{"formula": "RbTlSc2Te4", "sg": "P-6m2", "xc": "DFT (PBEsol)", "remark": "doubtful", "ε_∞ (isotropic average)": 10.48, "directionally averaged long-wavelength refractive index": 3.237}
{"formula": "MoFe2Pt", "sg": "I-4m2", "xc": "SevenNet-l3i5 (machine-learned potential)", "formation enthalpy [eV/atom]": -0.13}
{"formula": "RhRu6Pt", "sg": "P-6m2", "xc": "DFT (r2SCAN)", "average volume per atom [Å³/atom]": 13.7}
{"formula": "PuIn2", "sg": "Cmmm", "xc": "DFT (PBEsol)", "remark": "not the ground state", "a [Å]": 5.073, "unit-cell parameter b [Å]": 8.818, "c-axis lattice parameter [Å]": 3.151, "crystallographic density D_x [g/cm³]": 11.16, "mean nearest-neighbor separation [Å]": 2.999, "minimum first-shell distance around Pu [Å]": 3.151}
{"formula": "ordered Hf0.5Ti1.5N", "sg": "P4mm", "case": "uniaxially strained by +2.25% along [001], zero transverse strain", "xc": "hybrid DFT (HSE06)", "near-Fermi-level density of states (DOS, window half-width ≈ 0.2 eV) [states/eV per atom]": 0.342, "total energy per atom referenced to zero strain [meV atom⁻¹]": 6.041, "uniaxial stress (+ tensile, − compressive) [GPa]": 6.462}
{"formula": "PdCu15", "sg": "P-6m2", "xc": "DFT (PBEsol)", "remark": "without LO-TO splitting", "highest phonon wavenumber at q = 0 (without LO–TO splitting) [1/cm]": 278}
{"formula": "TaCoCu2", "sg": "Pmmn", "xc": "SevenNet-l3i5 (machine-learned potential)", "formation enthalpy [eV/atom]": -0.08}
{"formula": "Y4Au2ZnGa", "sg": "R-3m", "xc": "DFT (PBEsol)", "average volume per atom [Å³/atom]": 22.4}
{"formula": "Ta2MoSi2C5", "sg": "P3m1", "xc": "DFT (PBEsol)", "a [Å]": 3.194, "c-axis lattice parameter [Å]": 27.68, "crystallographic density D_x [g/cm³]": 7.798, "mean nearest-neighbor separation [Å]": 1.966}
{"formula": "HfNi6As", "sg": "P4/mmm", "xc": "MACE-MPA-0 (machine-learned potential)", "elastic constant C44 [GPa]": 88.36, "ν_H": 0.309, "polycrystalline longitudinal sound velocity [km/s]": 5.218, "v_t (polycrystal) [km/s]": 2.741, "Debye characteristic temperature from elastic data [K]": 396.1}
{"formula": "CsCl-type strontium monoxide", "case": "pressurized to 10 GPa", "xc": "DFT (PBEsol)", "effective mass of electrons [m₀]": 0.46, "experimental value": "SrO (Fm-3m) at ambient pressure: electron mass = 0.77 m_e (polaron, Hall mobility)"}
{"formula": "Nb6FeBi2", "sg": "P-62m", "xc": "DFT (r2SCAN)", "crystallographic density D_x [g/cm³]": 10.05, "mean nearest-neighbor separation [Å]": 2.705, "a [Å]": 7.524, "c-axis lattice parameter [Å]": 3.474, "first-shell ⟨d⟩ at the Nb site [Å]": 3.026}
{"formula": "Ta3Co7RuAl", "sg": "P3m1", "xc": "DFT (PBEsol)", "average volume per atom [Å³/atom]": 12.4}
{"formula": "magnesium antimonate", "sg": "P-421m", "xc": "SevenNet-0 (machine-learned potential)", "formation enthalpy [eV/atom]": -1.68, "experimental value": "MgSb2O6 (P42/mnm): formation enthalpy = -1733 kJ/mol (at 298 K, from the Gibbs energy and entropy)"}
{"formula": "Pb4Sn3Se2Te5", "sg": "R3m", "xc": "N12", "remark": "doubtful: the cell may not be fully relaxed", "theoretical direct gap E_g,dir [eV]": 0.350}
{"formula": "BaLa2Co", "sg": "R-3m", "xc": "hybrid DFT (HSE06)", "average volume per atom [Å³/atom]": 38.1}